DFT results

Compound & Space group & Case & experiment & Method & Remark & Mean atomic volume [Å³/atom] \\
\hline
tetragonal Al₂IrRh & P4/mmm, no. 123 & - & - & SevenNet-0 (machine-learned potential) & - & 14 \\
tetragonal AuHf₂ & I4/mmm, no. 139 & +1.5% biaxial strain parallel to (001) & unstrained AuHf2 (I4/mmm): volume = 20.19 Å³/atom (diffraction) & DFT (PBEsol) & - & 20 \\
tetragonal SrTiO3 & I4/mcm & - & volume = 11.84 Å³/atom (diffraction) & vdW-DF & - & 13 \\
rhombohedral Bi₂MnTe₄ & R3̄m, no. 166 & uniaxially strained by +4.5% along [112̄0] & unstrained Bi2MnTe4 (R-3m): volume = 31.69 Å³/atom (diffraction) & PET-OMat-S+D3(BJ) (machine-learned potential) & not the ground state & 31 \\
orthorhombic TiSiO₄ & Cmmm, no. 65 & - & - & r2SCAN+D3(BJ) & - & 9 \\
trigonal HfSeTe & P3m1, no. 156 & uniaxially strained by +1% along [112̄0] & - & PBE+D3(BJ) & - & 27 \\
monoclinic SnSi₅Ge₅C & Pm, no. 6 & - & - & DFT (PBEsol) & - & 20 \\
monoclinic Ag₅In₃O₄ & C2/m, no. 12 & - & - & DFT (PBEsol) & - & 18 \\